Calculated properties

ordered Hf0.5Zr0.5O2 (Cmmm) by HSE -> calculated bandgap 5.19 eV
CsRb2TaTe4 (I-42m) by GW (G0W0 from PBEsol) -> calculated bandgap 2.64 eV
LaLu2Cu (P4mm) by HSE12s -> calculated bandgap 0.00 eV
CsHg4P2As (P4/mmm) by GGA-PBEsol -> calculated bandgap 0.00 eV
Ta2TiSi3C6 (P3m1), sheared by +3.6% between the [0001] and [11-20] axes by HISS -> calculated bandgap 0.00 eV
CuGa3As2Te2 (P-4m2) by HISS -> calculated bandgap 1.31 eV
InB4N3As2 (R3m) by HSE -> calculated bandgap 0.00 eV
CdSn4Se5 (I4/m) by GGA-PBEsol -> calculated bandgap 0.00 eV
CaTe (P63/mmc), at 1.5 GPa, started as wurtzite by HISS -> calculated bandgap 3.01 eV [experimental value: CaTe (Fm-3m) at ambient pressure: optical gap 4.1 eV]
ZrRuFeSn (F-43m), under uniaxial strain of +2.4% in the [110] direction, other dimensions fixed by r2SCAN+rVV10 (remark: doubtful: the gap is so narrow that the bands may be crossed or inverted) -> calculated bandgap 0.13 eV
Y6C3Se2S (C2/m), at 4.5 GPa by HSE (remark: doubtful) -> calculated bandgap 0.27 eV
K4Au4Se3S (Pm) by r²SCAN -> calculated bandgap 2.32 eV